{"formula": "cubic ScCdNi4", "sg": "F-43m", "case": "+2% uniaxial strain along [001]", "xc": "HSE06 hybrid DFT", "density of states within about 0.2 eV of the Fermi level [states/eV per atom]": 0.449, "energy relative to the unstrained cell [meV/atom]": 2.055, "uniaxial stress, positive in tension [GPa]": 2.503}
{"formula": "tetragonal NbW3", "sg": "P4/mmm", "xc": "PET-MAD-S 1.6 (machine-learned potential)", "bulk modulus [GPa]": 201}
{"formula": "rutile SnO2", "case": "-3% uniaxial strain along [110]", "xc": "PET-OMAD-S (machine-learned potential)", "mean lattice thermal conductivity at 300 K [W/(m K)]": 33.18, "lattice thermal conductivity across the c axis at 300 K [W/(m K)]": 28.98, "lattice thermal conductivity along the c axis at 300 K [W/(m K)]": 41.57, "mean lattice thermal conductivity at 300 K with a single isotope of each element [W/(m K)]": 34.67, "expt.": "unstrained SnO2 (P42/mnm): thermal conductivity 30.4 W/(m K) (328 K), thermal conductivity 98 W/(m K) (along c, 300 K); unstrained SnO2 (rutile, P42/mnm): thermal conductivity 55 W/(m K) (in the basal plane)"}
{"formula": "tetragonal LiZn2GaO4", "sg": "I-42m", "xc": "HSE06 hybrid DFT", "theoretical band gap [eV]": 3.56}
{"formula": "trigonal NbMoS3Se", "sg": "P3m1", "case": "+1.5% uniaxial strain along [11-20], other dimensions held", "xc": "HSE06+D3(BJ)", "theoretical band gap [eV]": 0.00}
{"formula": "tetragonal CaNiSiGe2", "sg": "I4mm", "xc": "DFT (PBEsol)", "bulk modulus [GPa]": 94}
{"formula": "HfTiNbAu", "sg": "P4mm", "xc": "PET-OMat-S (machine-learned potential)", "elastic constant C44 [GPa]": 63.61, "Poisson's ratio (Hill average)": 0.355, "longitudinal speed of sound in a polycrystal [km/s]": 4.080, "transverse speed of sound in a polycrystal [km/s]": 1.937, "elastic Debye temperature [K]": 245.1}
{"formula": "HfAuZn2", "sg": "F-43m", "xc": "SCAN", "density of states within about 0.2 eV of the Fermi level [states/eV per atom]": 0.311, "mean Fermi velocity [10⁵ m/s]": 7.368}
{"formula": "tetragonal Nb8Ag", "sg": "I4/mmm", "xc": "HSE06 hybrid DFT", "volume [Å³ per atom]": 17.8}
{"formula": "tetragonal Ag3NiAl4", "sg": "P4/mmm", "xc": "MACE-MPA-0 (machine-learned potential)", "remark": "without LO-TO splitting", "highest zone-center phonon [cm⁻¹]": 308}
{"formula": "rhombohedral CaGeO3", "sg": "R-3", "xc": "DFT (PBEsol)", "remark": "without LO-TO splitting", "highest zone-center phonon [cm⁻¹]": 679}
{"formula": "trigonal Mg2HgZn3S6", "sg": "P3m1", "xc": "PET-OMat-S (machine-learned potential)", "lowest optical phonon at the zone centre (negative if imaginary) [cm⁻¹]": 28.20, "mean lattice thermal conductivity at 300 K [W/(m K)]": 3.494, "lattice thermal conductivity across the c axis at 300 K [W/(m K)]": 4.560, "lattice thermal conductivity along the c axis at 300 K [W/(m K)]": 1.363, "mean lattice thermal conductivity at 300 K with a single isotope of each element [W/(m K)]": 3.620}
{"formula": "rhombohedral MgHgZn3Se5", "sg": "R3m", "xc": "PET-MAD-S 1.6 (machine-learned potential)", "formation energy [eV per atom]": -0.84}
{"formula": "Ti2CN4", "sg": "P-3m1", "xc": "DFT-LDA", "hole mass (harmonic mean over directions) [m_e]": 0.811, "shear modulus (Hill average) [GPa]": 24.70, "Young's modulus (Hill average) [GPa]": 71.16, "elastic constant C11 [GPa]": 240.1, "elastic constant C12 [GPa]": 175.4}
{"formula": "tetragonal YV2Ga2", "sg": "I4/mmm", "case": "at 15 GPa", "xc": "AM05", "volume [Å³ per atom]": 15.3}
{"formula": "CdHgZnS3", "sg": "Imm2", "xc": "DFT (PBEsol)", "volume [Å³ per atom]": 22.9}
{"formula": "monoclinic ZrSn3Te8", "sg": "P2/m", "xc": "OFR2", "density of states within about 0.4 eV of the Fermi level [states/eV per atom]": 0.713}
{"formula": "tetragonal CaLiAs", "sg": "I4/mmm", "xc": "OFR2", "volume [Å³ per atom]": 21.2}
{"formula": "rhombohedral Zn5SSe2Te2", "sg": "R3m", "xc": "r2SCAN meta-GGA", "remark": "doubtful", "lattice thermal conductivity along the c axis at 300 K [W/(m K)]": 6.651}
{"formula": "tetragonal Sr2AuSb", "sg": "P4/mmm", "xc": "r2SCAN meta-GGA", "density of states within about 0.2 eV of the Fermi level [states/eV per atom]": 0.285, "mean Fermi velocity [10⁵ m/s]": 6.566, "energy relative to the Fm-3m structure [meV/atom]": 91.17}
{"formula": "tetragonal MgAgF4", "sg": "I4/mcm", "xc": "HSE06 hybrid DFT", "formation energy [eV per atom]": -2.19}
{"formula": "K2PtCl4", "sg": "P4/mmm", "xc": "HSEsol", "theoretical smallest direct gap [eV]": 3.345}
{"formula": "Sr2CaRuO6", "sg": "I4/m", "xc": "DFT (PBEsol)", "volume [Å³ per atom]": 13.3}
{"formula": "orthorhombic TiAl2", "sg": "Cmmm", "xc": "DFT (PBEsol)", "volume [Å³ per atom]": 15.6, "expt.": "volume 16.09 Å³/atom (diffraction)"}
{"formula": "monoclinic PtS6F2", "sg": "C2/m", "case": "on the lattice of NiS6F2", "xc": "HSE06 hybrid DFT", "theoretical smallest direct gap [eV]": 2.764}
{"formula": "CoNi2", "sg": "I4/mmm", "case": "+0.5% biaxial strain in the (001) plane", "xc": "SevenNet-0 (machine-learned potential)", "remark": "without LO-TO splitting", "highest zone-center phonon [cm⁻¹]": 272}
{"formula": "InNbO4", "sg": "Cmmm", "xc": "MACE-MPA-0 (machine-learned potential)", "formation energy [eV per atom]": -2.30}
{"formula": "cubic TiRhCuPb", "sg": "F-43m", "xc": "HSE06 hybrid DFT", "remark": "without LO-TO splitting", "highest zone-center phonon [cm⁻¹]": 196}
{"formula": "La4Pt4Bi3Sb", "sg": "Imm2", "xc": "MACE-MPA-0 (machine-learned potential)", "volume [Å³ per atom]": 26.9}
{"formula": "L21 TiPd2In", "xc": "HSE06 hybrid DFT", "remark": "doubtful: it includes the strain energy of another functional's geometry", "formation energy [eV per atom]": -0.72}
{"formula": "YAlIn2N4", "sg": "P-42m", "xc": "r2SCAN meta-GGA", "remark": "without LO-TO splitting", "highest zone-center phonon [cm⁻¹]": 648}
{"formula": "tetragonal Ni2AuIn", "sg": "P4/mmm", "xc": "DFT-LDA", "formation energy [eV per atom]": -0.15}